## B2 CoAl (Pm-3m)
r2SCAN results
lowest bulk plasmon energy: 19.43 eV

## NbFeIrPt (I-4m2)
r²SCAN+SOC results
MAE per unit volume: 0.021 MJ/m³
magnetic anisotropy energy (MAE): 0.0076 meV per magnetic atom

## BaCaAg (No. 107)
r2SCAN results
Ba 5d PDOS at EF (states/eV/Ba atom): 0.87
Ca 3d PDOS at EF (states/eV/Ca atom): 0.56
Ag 4d PDOS at EF (states/eV/Ag atom): 0.028

## Cr2RuSe4 (P-1)
r2SCAN results
critical temperature for antiferromagnetic order: 311 K
slowest magnon speed: 30 km/s

## wurtzite zinc(II) oxide, substitutional vanadium on the Zn site
r²SCAN with HSE06 band edges results
remark: further charges may be stable
(3+/2+) charge transition level above the VBM: 1.15 eV
(2+/+) charge transition level below the CBM: 0.81 eV

## TiRhIr (No. 194)
r2SCAN results
Vzz(Ir): -5.68 ×10²¹ V/m²
asymmetry parameter η of the Ir EFG tensor: 0.00
absolute value of the nuclear quadrupole coupling constant of iridium: 112 MHz
maximum iridium nuclear quadrupole resonance (NQR) frequency: 56.0 MHz

## Y5RuAu2 (No. 55)
r2SCAN results
absolute value of the nuclear quadrupole coupling constant of gold: 330 MHz
maximum gold nuclear quadrupole resonance (NQR) frequency: 170 MHz

## Ba3Ag4Au2 (No. 12), Au-197 Mossbauer data
r2SCAN results
quadrupole splitting (QS) at the Au site: 2.49 mm/s
Vzz(Au): 23.5 ×10²¹ V/m²
asymmetry parameter η of the Au EFG tensor: 0.03

## Cu2FeInSe4 (No. 121)
r2SCAN results
one-dimensional rms displacement of Cu atoms at 298 K: 0.133 Å
one-dimensional rms displacement of Fe atoms at 298 K: 0.106 Å
one-dimensional rms displacement of In atoms at 298 K: 0.114 Å
one-dimensional rms displacement of Se atoms at 298 K: 0.106 Å

## chromium thiochloride (No. 59)
r²SCAN+rVV10 shifted to the HSE06 gap results
optical absorption coefficient for vertical transitions at a wavelength of 589 nm: 7.2 per μm

## strontium mononitride (No. 12)
r2SCAN results
one-dimensional rms displacement of Sr atoms at 0 K: 0.041 Å
one-dimensional rms displacement of N atoms at 0 K: 0.067 Å

## TiMnCu4In2 (No. 123)
r²SCAN+SOC results
orbital moment μL of Mn for spins parallel to the c axis: 0.010 μ_B
local orbital moment on Mn for spin quantisation along the a axis: 0.010 μ_B

## RbHgUCl6 (No. 163)
r²SCAN+rVV10 results
Vzz(Hg): 2.86 ×10²¹ V/m²
asymmetry parameter η of the Hg EFG tensor: 0.01

## BaPt2Zn2 (No. 139)
r2SCAN results
Vzz(Pt): -17.9 ×10²¹ V/m²
asymmetry parameter η of the Pt EFG tensor: 0.00

## La2AuAlTe5 (No. 36)
r²SCAN+rVV10 results
Vzz(Au): 22.6 ×10²¹ V/m²
asymmetry parameter η of the Au EFG tensor: 0.20
absolute value of the nuclear quadrupole coupling constant of gold: 299 MHz
maximum gold nuclear quadrupole resonance (NQR) frequency: 150 MHz

## SrHfF6 (No. 14), holes
r²SCAN+SOC results
remark: The holes are so heavy that they may hop rather than move in bands, which the calculation assumes
max. power factor/τ (T = 600 K): 1.5 ×10¹⁰ W/(m K² s)
max. power factor/τ (T = 900 K): 2.0 ×10¹⁰ W/(m K² s)

## Pb3Po2I2 (No. 12)
r²SCAN+rVV10 shifted to the HSE06 gap results
optical absorption coefficient for vertical transitions at a wavelength of 589 nm: 33 per μm
ideal solar cell efficiency for a 0.5 μm thick absorber with direct absorption only: 27.5 %

## Ta2Te2Se (No. 12)
r²SCAN+rVV10 results
stiffness matrix element C25: 1.2 GPa

## LiGd4CuO8 (Cmmm)
r²SCAN+SOC results
MAE per unit volume: 0.0009 MJ/m³
magnetic anisotropy energy (MAE): 0.0002 meV per magnetic atom

## AgCu2VSe4 (P-42m)
HSE06+SOC results
undoped electrical conductivity over relaxation time along the a axis at 900 K: 0.00067 ×10¹⁸ per Ω m s
intrinsic c-axis conductivity per unit relaxation time (σc/τ) at T = 900 K: 0.0010 ×10¹⁸ per Ω m s

## Zn(IO3)2 (P21)
r2SCAN results
root-mean-square displacement of zinc atoms along a at 298 K: 0.093 Å
RMS atomic displacement (Zn, b axis, 298 K): 0.123 Å
r.m.s. amplitude of thermal vibration of Zn along the c-axis at T = 298 K: 0.092 Å
root-mean-square displacement of iodine atoms along a at 298 K: 0.091 Å
RMS atomic displacement (I, b axis, 298 K): 0.094 Å
r.m.s. amplitude of thermal vibration of I along the c-axis at T = 298 K: 0.089 Å

## kesterite Cu2ZnGeS4 (I-4), on the r2SCAN structure
G₀W₀@r²SCAN, plus r²SCAN's shift by spin-orbit coupling results
computed direct gap Eg^dir: 1.85 eV
experiment: band gap = 2.25 eV (single crystal, spectroscopic ellipsometry at room temperature)

## Ba4Ir (No. 141)
r2SCAN results
absolute value of the nuclear quadrupole coupling constant of iridium: 411 MHz
maximum iridium nuclear quadrupole resonance (NQR) frequency: 205 MHz

## ScNbO4 (Pnc2), interstitial O, in the growth that favours it most
r²SCAN with HSE06 band edges results
defect formation energy of the +2 charge state for EF at the valence band edge: 0.34 eV

## Rb6OBr3 (No. 167)
r²SCAN+rVV10 results
shortest Rb–O bond length: 2.71 Å
shortest Rb–Br bond length: 3.48 Å

## I4/mmm K2HgO2(001) on P-43m Cu3VSe4(100)
r²SCAN+rVV10 results
work of separation per unit area: 0.57 J m-2
dipole-induced potential shift at the interface: -2.42 eV

## ferroelectric orthorhombic HfO2 (110)/BeF2 (10-10) heterointerface
r²SCAN+rVV10 with HSE06 band edges results
ΔEv (HfO2 relative to BeF2): 2.97 eV
ΔEc (HfO2 relative to BeF2): -2.06 eV

## Ba3Pt2In3 (No. 63)
r2SCAN results
Vzz(Pt): -18.9 ×10²¹ V/m²
asymmetry parameter η of the Pt EFG tensor: 0.62

## BiTa7O19 (P-6c2), at 300 K
r2SCAN results
median velocity of phonons carrying heat along the best-conducting direction: 2.8 km/s

## PdAu2Zn8 (Imm2)
r2SCAN results
Vzz(Au): 11.9 ×10²¹ V/m²
asymmetry parameter η of the Au EFG tensor: 0.98

## CuAu2Zn3 (No. 65)
r2SCAN results
Vzz(Au): 7.74 ×10²¹ V/m²
asymmetry parameter η of the Au EFG tensor: 0.04

## 413 MAX phase AlTi4N3, holes
r²SCAN+SOC results
remark: The undoped crystal's own electrons and holes change the coefficient by 10 μV/K or more up to 10²¹ per cm³ at 300 K, up to 10²¹ at 600 K and up to 10²¹ at 900 K, and the second set's often at heavier doping and lower temperature too. Those values, of which some even have their sign reversed, hang on the overlap, and on giving electrons and holes the same relaxation time. r2SCAN can close a real gap. HSE06 gives these bands no gap
300 K Seebeck coefficient when doped to 1e+18 carriers per cubic centimeter: -8 uV/K
300 K Seebeck coefficient when doped to 1e+19 carriers per cubic centimeter: -7 uV/K
300 K Seebeck coefficient when doped to 1e+20 carriers per cubic centimeter: -4 uV/K